Calculated properties

When ZnGeAs2 (I-42d) is measured, the volume is 22.40 Å³/atom (diffraction). chalcopyrite ZnGeAs2 was studied in PBEsol+D3(BJ), where its volume equals 21.8 Å³ per atom.
Within Stillinger-Weber (force field), ZnCd3Se4 (R3m, No. 160) (P = 2 GPa) (remark: without LO-TO splitting) is found to have a top optical phonon of 322 cm⁻¹.